Computed values

Task: estimate the DFT (PBEsol) result for OPrSe2V (C2/m) (-1.5% biaxial strain in the (001) plane).
Answer: magnetic moment 0.8 μB/atom

Task: estimate the DFT (r2SCAN) result for ordered HTa0.5Nb0.5O3 (R3).
Answer: electron effective mass m* 0.69 m0

Task: estimate the DFT (r2SCAN) result for Ge3PbTe4 (Pm).
Answer: relative energy E_rel (reference: R3m ordering) -10.70 meV/atom

Task: estimate the HSE12s result for BiIn9Ni5 (P31m).
Answer: volume per atom 20 Å³/atom

Q: What does DFT (PBEsol) give for In3Al2As2Sb3 (Cm)?
A: The volume per atom is 30 Å³/atom.

Q: What does CHGNet 0.3.0 (machine-learned potential) give for ordered Hg0.25Zn0.75S (P3m1) (-1% biaxial strain in the (0001) plane)?
A: The energy relative to the unstrained structure is 1.287 meV/atom and the average of the two in-plane principal stresses (tension taken as positive) is -0.909 GPa.

Task: estimate the PET-OMat-S (machine-learned potential) result for AlCu9IrNi (P3m1).
Answer: lowest optical-branch frequency at the BZ center (negative for an imaginary mode) 54.15 cm^-1

Task: estimate the OFR2 result for Cu2SeTe3V (Cm).
Answer: electronic DOS in a window of about ±0.2 eV centered on the Fermi energy 0.631 states/eV per atom

Task: estimate the hybrid DFT (HSE06) result for Nb4Ta3Mo2 (P-3m1).
Answer: compression modulus 209 GPa

Task: estimate the GFN1-xTB (tight binding) result for Ag8Sn (I4/mmm).
Answer: volume per atom 18 Å³/atom

Q: What does DFT (r2SCAN) give for Co5Mn3Pd2 (P3m1)?
A: The E_f is 0.1 eV/atom.

Task: estimate the r2SCAN+D3(BJ) result for AgGaP2Se6 (P-31c) (-1% biaxial strain in the (0001) plane).
Answer: energy relative to the unstrained structure 2.019 meV/atom and average of the two in-plane principal stresses (tension taken as positive) -1.353 GPa

Task: estimate the DFT (r2SCAN) result for Cu2MnNi5 (I4/mmm) (at 8 GPa).
Answer: magnetic moment 0.8 μB/atom

Q: What does MACE-MPA-0 (machine-learned potential) give for AlB2Ni2 (Cmmm)?
A: The shear modulus (VRH average) is 62.52 GPa, the Young's modulus E in the Hill approximation is 169.0 GPa, the Voigt-Reuss-Hill Poisson ratio ν_VRH is 0.351, the longitudinal acoustic velocity (polycrystalline average) is 6.773 km/s, the polycrystalline shear wave velocity is 3.243 km/s and the Debye temperature from elastic constants is 516.8 K.

Task: estimate the PET-OMat-S (machine-learned potential) result for Al2CoCu2 (Imm2) (remark: without LO-TO splitting).
Answer: highest phonon wavenumber at q = 0 (without LO–TO splitting) 355 cm^-1

Task: estimate the DFT (r2SCAN) result for InKS2 (Pna21) (-1% biaxial strain in the (100) plane).
Answer: energy relative to the unstrained structure 1.358 meV/atom and average of the two in-plane principal stresses (tension taken as positive) -0.717 GPa

Task: estimate the DFT (r2SCAN) result for Hg2MgTe6Zn3 (C2) (-0.8% biaxial strain in the (001) plane).
Answer: hole eff. mass (directional harmonic avg.) 0.235 m0, energy relative to the unstrained structure 0.703 meV/atom and average of the two in-plane principal stresses (tension taken as positive) -0.414 GPa

Task: estimate the SOGGA result for As4KN3O6 (P6/mmm).
Answer: median photon energy hν for optical transitions 6.969 eV

Task: estimate the CHGNet 0.3.0+D3(BJ) (machine-learned potential) result for ordered Sn0.5Ge0.5O2 (Cmmm) (+2.4% biaxial strain in the (100) plane).
Answer: energy relative to the unstrained structure 14.12 meV/atom and average of the two in-plane principal stresses (tension taken as positive) 8.482 GPa

Q: What does hybrid DFT (HSE06) give for Ca3SrNb2O9 (P-3m1)?
A: The electron effective mass m* is 0.68 m0.

Task: estimate the MS-PBEl result for C4H4GaI3N2 (P-1).
Answer: theoretical electronic band gap 2.6 eV

Q: What does hybrid DFT (HSE06) give for AsNpS (P4/nmm) (+1% biaxial strain in the (001) plane)?
A: The electronic DOS in a window of about ±0.2 eV centered on the Fermi energy is 0.252 states/eV per atom, the spin polarization P close to the Fermi level is 46.53 % and the largest atomic spin magnetic moment is 3.491 μB.

Q: What does DFT (LDA) give for CBr4 (carbon tetrabromide) (C2/c) (at 8 GPa)?
A: The electron effective mass m* is 1.67 m0.

Q: What does HISS give for CuIrSc2 (Fm-3m)?
A: The volume per atom is 17 Å³/atom.

Task: estimate the DFT (PBEsol) result for Fe4TaW (P-3m1) (remark: doubtful).
Answer: electronic DOS in a window of about ±0.4 eV centered on the Fermi energy 1.255 states/eV per atom, spin polarization P close to the Fermi level 4.14 % and largest atomic spin magnetic moment 1.021 μB

Task: estimate the hybrid DFT (HSE06) result for InAl5As5Sb (Cm) (+1.6% uniaxial strain along [010]).
Answer: lattice constant a 13.65 Å, b 4.183 Å, lattice constant c 11.57 Å, theoretical density 4.142 g cm⁻³, average nearest-neighbor distance 2.486 Å and d_min(Al–first shell) 2.426 Å

Task: estimate the DFT (r2SCAN) result for P2O5 (C2/c).
Answer: theoretical minimum direct band gap 6.158 eV

Task: estimate the DFT (PBEsol) result for SrNi2Ge2 (I4/mmm).
Answer: theoretical density 6.722 g cm⁻³, average nearest-neighbor distance 2.528 Å, lattice constant a 4.118 Å, lattice constant c 10.20 Å and average distance from the Sr site to its 16 nearest neighbors 3.259 Å
In the lab, it shows a = 4.181, c = 10.251 Å (powder XRD).

Q: What does DFT (PBEsol) give for chalcopyrite lithium indium telluride?
A: The E_f is -0.6 eV/atom.

Q: What does DFT (r2SCAN) give for AgGd2Zn (P4/mmm) (+2% biaxial strain in the (001) plane, other dimensions held)?
A: The electronic DOS in a window of about ±0.2 eV centered on the Fermi energy is 0.762 states/eV per atom, the ⟨v_F⟩ is 3.395 10⁵ m/s, the spin polarization P close to the Fermi level is 19.80 %, the largest atomic spin magnetic moment is 6.948 μB, the energy relative to the unstrained structure is 7.360 meV/atom and the average of the two in-plane principal stresses (tension taken as positive) is 2.596 GPa.

Q: What does hybrid DFT (HSE06) give for Ag4Ni3Sr2 (Fmmm)?
A: The volume per atom is 19 Å³/atom.

Q: What does TPSS give for ordered CdMnS0.5Se1.5 (P1) (-1.2% uniaxial strain along [001])?
A: The electron effective mass m* is 0.20 m0.